Computed values

[r2SCAN+D3(BJ)] trigonal Hf3SSe5 in P31m: calculated minimum vertical band gap = 1.660 eV
[SOGGA] monoclinic TaZnCd2In3 in C2/m: electronic DOS in a window of about ±0.2 eV centered on the Fermi energy = 0.265 states/eV per atom
[rev-vdW-DF2] monoclinic C16H11BrO in P21/c, under an applied pressure of 2 GPa: m_h* (harmonic average over directions) = 3.224 mₑ
[hybrid DFT (HSE06)] CeNi in Cmcm, +1% uniaxial strain along [010]: calculated band gap E_g = 0.00 eV [expt.: unstrained CeNi (Cmcm): band gap 0 eV (a metal, no gap)]
[DFT-PBEsol] Ta2Re7 in P-3m1: bulk elastic modulus = 338 GPa
[DFT-PBEsol] orthorhombic Ba3ZrTi2O9 in Amm2, under an applied pressure of 12 GPa (remark: doubtful): m_h* (harmonic average over directions) = 1.192 mₑ
[DFT (r2SCAN)] trigonal BaSi2 in P-3m1, -1% uniaxial strain parallel to [1-100]: mean transverse normal strain = 0.287 %
[PET-MAD-S 1.6 (machine-learned potential)] Ag3HfF7 in R3m: atomic volume = 14.0 Å³ per atom
[DFT (r2SCAN)] orthorhombic V3PbC in Cmcm, under an applied pressure of 4 GPa: a = 3.106 angstrom, lattice parameter b = 11.40 angstrom, lattice constant c = 7.867 angstrom, theoretical density = 8.873 g/cm³, average nearest-neighbour interatomic distance = 2.165 angstrom, minimum first-shell distance around C = 1.990 angstrom
[GW (G₀W₀@r2SCAN)] orthorhombic Pb2ZnSSe2 in Cmc21: calculated minimum vertical band gap = 2.153 eV
[DFT-PBEsol] monoclinic Ge6S3Se2Te in Cm, ε_biax = +2.4% in the (001) plane (remark: doubtful: the gap is so narrow that the bands may be inverted): electron band mass = 0.13 mₑ
[AM05] monoclinic Cr2W5 in C2/m: electronic DOS in a window of about ±0.2 eV centered on the Fermi energy = 0.537 states/eV per atom
[DFT (r2SCAN)] tetragonal CrCo2NiN in P4/mmm: electronic DOS in a window of about ±0.2 eV centered on the Fermi energy = 0.757 states/eV per atom, spin polarization near E_F = -12.79 %, largest atomic spin magnetic moment = 2.331 μ_B
[TASK] tetragonal CaAgTeF in P4/nmm, +1% uniaxial strain parallel to [001]: calculated band gap E_g = 2.61 eV
[DFT (LDA)] triclinic SrMg2Ti2O7 in P1 (remark: doubtful: it includes the strain energy of another functional's geometry): relative energy vs. Imm2 ordering = 36.75 meV per atom
[DFT (r2SCAN)] rhombohedral WMoSi3C5 in R3m, ε_biax = -1.5% in the (0001) plane: atomic volume = 11.1 Å³ per atom